Calculated properties

[DFT (r2SCAN)] CoGeAs [P21/c], (011) surface: γ_surf = 1.18 J/m²
[r2SCAN+rVV10] ordered Gd2In0.5Al1.5TaO8 [P21]: ΔHf = -3.37 eV per atom
[hybrid DFT (HSE06)] ZnBe2Te3 [Cc], neutral missing Te atom: total magnetic moment change ΔM upon vacancy formation = 0.00 Bohr magnetons
[DFT (r2SCAN)] InSi32Sb8 [R-3m]: bulk modulus B = 33 GPa
[hybrid DFT (HSE06)] lanthanum orthotellurate (La2TeO6) [P1]: calculated min. direct gap = 4.86 eV; vs experimental value: La2TeO6 (P212121): optical gap 4.3 eV (roughly, at an unstated temperature, from a diffuse-reflectance Tauc plot, on a powder)
[DFT (r2SCAN)] MgBeS2 [I-42d]: elastic shear modulus = 36 GPa, tensile modulus = 93 GPa
[DFT (r2SCAN)] (110) inverse spinel magnesium aluminate surface [P4122] (remark: may be polar): γ_surf = 2.79 J/m²; vs experimental value: MgAl2O4 (spinel, Fd-3m): mean surface energy 1.8 J/m² (surface enthalpy, derived indirectly, oxide melt solution calorimetry)
[r2SCAN+rVV10] CsAcTi2O6 [Pm-3m]: atomic volume = 12.8 Å^3/atom